First-principles data

According to SevenNet-l3i5 (machine-learned potential), Zr3AlO (#63) has a bulk modulus of 127 GPa.

At the HSE06 level, Al2SSe2 (#109) (P = 2 GPa) shows a strong-absorption onset (α = 10 μm⁻¹) of 5.103 eV, a reflectance (589 nm) of 14.45 %, a real refractive index (589 nm) of 2.227, an optical constant k at λ = 589 nm of 0.000, a real refractive index (193 nm) of 3.077 and an optical constant k at λ = 193 nm of 1.719.

At the LDA level, Na2CdSnSe4 (#82) shows an electron effective mass m* of 0.20 m_0.

At the PBEsol level, Hf2BAs (#63) shows a formation energy per atom of -0.79 eV atom⁻¹.

According to LDA+SOC, Xe (P63/mmc) (at 4 GPa) has a calculated energy band gap of 5.53 eV. In the lab, Xe (solid) at ambient pressure shows a band gap of 9.3 eV (at normal density).

According to PBEsol, Ni2PtAl3 (P3m1) (-1% biaxial strain in the (10-10) plane) has a DOS within ~0.2 eV of EF of 0.492 states/eV per atom, a strain energy of 2.092 meV atom⁻¹ and a mean biaxial stress (tension positive) of -2.607 GPa.

According to PBEsol+DMFT, Sc3VIr4 (#166) has a largest paramagnetic-state d-shell local moment at long times of 1.766 μ_B, a largest instantaneous d-shell magnetic moment of 2.374 μ_B and a m*/m_band of 2.354.

According to MGGAC, TaCrW2C3 (#160) has a DOS within ~0.2 eV of EF of 0.524 states/eV per atom.

At the HSE06 level, Ta2TiNb12 (#87) (-1.5% [001] uniaxial strain) shows a DOS within ~0.4 eV of EF of 1.166 states/eV per atom, a strain energy of 1.647 meV atom⁻¹ and a uniaxial normal stress (compression negative) of -2.025 GPa.

At the PBEsol level, HgAlSbSe (#160) shows a formation energy per atom of -0.24 eV atom⁻¹.

At the GFN1-xTB (tight binding) level, NbSe2 (#194) ((0001)-plane biaxial strain: -1%) shows a DOS within ~0.4 eV of EF of 0.985 states/eV per atom, a strain energy of 1.017 meV atom⁻¹ and a mean biaxial stress (tension positive) of -1.096 GPa.

According to PET-OMat-S (machine-learned potential), CdGe2 (#166) has a softest optical mode frequency at q = 0 (negative if unstable) of 45.44 cm^-1.

At the WC level, Cd5Cu (P4/mmm) (remark: doubtful: it includes the strain energy of another functional's geometry) shows a formation energy per atom of 0.05 eV atom⁻¹.

At the PBEsol level, FeNi5As (#123) (P = 7.5 GPa) shows a relative volume change of -3.478 %.

At the LDA level, hexagonal close-packed Sn shows a volume of 25.7 Å3/atom. When Sn (I41/amd) is measured, the volume is 27.05 Å³/atom (diffraction).

According to HSE06, RbCd4P2Sb (#166) (with the lattice vectors of RbCd4P2As) has a calculated direct band gap of 0.514 eV.

At the HSE06 level, LaSH (#187) (with the lattice vectors of YSH) shows a calculated direct band gap of 3.009 eV.

At the r²SCAN+D3(BJ) level, ZrSPo (#62) shows a bulk modulus of 29 GPa.

At the SCAN level, In4Al2P3As3 (#156) shows a volume of 25.0 Å3/atom.

At the r2SCAN level, Mg4Sc6HfZr (#139) ((001)-plane biaxial strain: +1%) shows an out-of-plane strain ε⊥ for the (001) orientation of -1.415 %.

According to PET-OMat-S (machine-learned potential), Ba2PbAl (#160) has a polycrystalline shear modulus in the Voigt-Reuss-Hill approximation of 6.05 GPa, a Young's modulus E in the Hill approximation of 15.87 GPa, an elastic tensor component C11 of 32.96 GPa, an elastic tensor component C12 of 9.24 GPa, an elastic tensor component C13 of 7.79 GPa and an elastic tensor component C33 of 17.19 GPa.

At the PBEsol level, ScNiGa (#189) shows a volume of 15.2 Å3/atom.

According to r2SCAN, a free-standing 2D crystal of Sn3S4Se2 (in-plane εxx = εyy = +0.75%) has a calculated direct band gap of 1.364 eV.

At the MACE-MPA-0 (machine-learned potential) level, In4Bi (#164) shows an elastic tensor component C44 of 3.29 GPa, a νH of 0.444, a polycrystalline longitudinal sound velocity of 2.191 km s⁻¹, an isotropic aggregate VS of 0.697 km s⁻¹ and a Debye temperature from elastic constants of 77.05 K.

At the mBEEF level, Ti2Cu3 (#63) shows a DOS within ~0.2 eV of EF of 0.556 states/eV per atom, an electron spin polarization in an energy window around EF of 17.93 % and a maximum local spin moment of 0.593 μ_B.

According to mBJ, SrSbO3 (#12) has an electron effective mass m* of 0.35 m_0.

According to LDA, half-Heusler UPtSn has a Debye temperature from elastic constants of 207.7 K. Experiment gives UPtSn (F-43m) a Debye temperature of 185 K (MgAgAs type).

According to r2SCAN, Pd3NiAu2 (P4/mmm) (on the lattice of Pd3NiCu2) has a DOS within ~0.2 eV of EF of 0.579 states/eV per atom, an electron spin polarization in an energy window around EF of -54.41 % and a maximum local spin moment of 0.946 μ_B.

According to PBEsol, YMn3Ga9 (C2/m) has a minimum distance from Mn to its nearest neighbors of 2.492 Å and a first-shell Mn bond distance (max.) of 2.727 Å.

According to PBEsol, KPH (#1) has a calculated direct band gap of 1.890 eV.

According to HSE06, La2YBiO4Te2 (#38) has a calculated energy band gap of 1.75 eV.

According to PBEsol, MnCo2Ga3 (#123) (P = 4 GPa) has a relative volume change of -2.146 %.